DFT-PBEsol predicts that Pb6 S1 Te5 in C2/m, No. 12 has a volume of 31.8 Å³ per atom. DFT (r2SCAN) gives ordered InAs0.4Sb0.6 in Immm, No. 71 a volume of 26.1 Å³ per atom. r2SCAN+rVV10 gives Ir1 Ni3 Y2 in R-3m, No. 166 a volume of 15.6 Å³ per atom. hybrid DFT (HSE06) gives Cd3 Pb2 S3 Se2 in R3m, No. 160 a volume of 30.6 Å³ per atom. SevenNet-l3i5 (machine-learned potential) predicts that Al1 Bi1 O3 in Pcca, No. 54 has a volume of 13.9 Å³ per atom. DFT (r2SCAN) gives double perovskite Ba2MgMoO6 a volume of 13.3 Å³ per atom. DFT (r2SCAN) predicts that Cu2 In1 Sn1 in P-3m1, No. 164 (ordered, space group P-3m1, 75% unlike pairs) has a volume of 18.5 Å³ per atom. HISS gives Ag1 Pd1 in P21/m, No. 11 a volume of 16.3 Å³ per atom. MACE-MPA-0 (machine-learned potential) predicts that Ni4 Sc1 Zn1 in F-43m, No. 216 ((001) plane strained biaxially by +0.75%) has a volume of 13.0 Å³ per atom. DFT-PBEsol predicts that RbCdBiBr6 in P312 has a volume of 37.9 Å³ per atom. PET-OMAD-S (machine-learned potential) gives Ca1 Ir1 Mg2 in Cmcm, No. 63 ((001) plane strained biaxially by -1%) a volume of 21.3 Å³ per atom. r2SCAN+D3(BJ) gives BaCuSF in P4/nmm a volume of 18.6 Å³ per atom. hybrid DFT (HSE06) gives Cu2 Te1 Y2 in P-6m2, No. 187 a volume of 23.3 Å³ per atom. In the lab, C26H16S2 (P21/c) shows a volume of 10.47 Å³/atom (296 K, diffraction). HSE06+D3 gives C26H16S2 in P21/c, No. 14 a volume of 10.4 Å³ per atom. PET-OMat-S (machine-learned potential) predicts that ordered MgSn0.5Si0.5N2 in Aem2, No. 39 has a volume of 12.6 Å³ per atom. hybrid DFT (HSE06) gives ordered Ga0.2Al0.8As in I-4m2, No. 119 (uniaxially strained by +1% along [110]) a volume of 22.9 Å³ per atom. GFN1-xTB (tight binding) predicts that Nb5 Se2 in I4/mmm, No. 139 (remark: doubtful: it relaxed to a cell whose proportions differ from the given one's by over 8%) has a volume of 17.5 Å³ per atom. Experimentally, unstrained ZnTe (P63mc) has a volume of 27.59 Å³/atom (diffraction). DFT (r2SCAN) gives hexagonal zinc telluride in P63mc, No. 186 (uniaxially strained by -1% along [11-20]) a volume of 28.4 Å³ per atom. SevenNet-l3i5 (machine-learned potential) predicts that LaFe4Al8 in I4/mmm (-1.5% biaxial strain in the (001) plane) has a volume of 14.9 Å³ per atom. DFT-PBEsol gives Al1 Ca1 Cu2 in R-3m, No. 166 a volume of 18.8 Å³ per atom. Experimentally, CoO (Fm-3m) has a volume of 9.71 Å³/atom (diffraction). DFT (r2SCAN) gives cobalt(II) oxide in F-43m, No. 216 (moments aligned in the same direction) (remark: doubtful) a volume of 11.7 Å³ per atom. As measured, BiNbO4 (P-1) has a volume of 13.55 Å³/atom (diffraction). DFT-PBEsol gives bismuth niobate in I41/a, No. 88 a volume of 13.2 Å³ per atom. DFT (r2SCAN) predicts that Ba3Bi2O7 in I4/mmm (+2% biaxial strain in the (001) plane) has a volume of 18.2 Å³ per atom. PET-OMat-S (machine-learned potential) predicts that Au3 V2 Zn1 in P4/mmm, No. 123 (remark: not the ground state) has a volume of 16.0 Å³ per atom.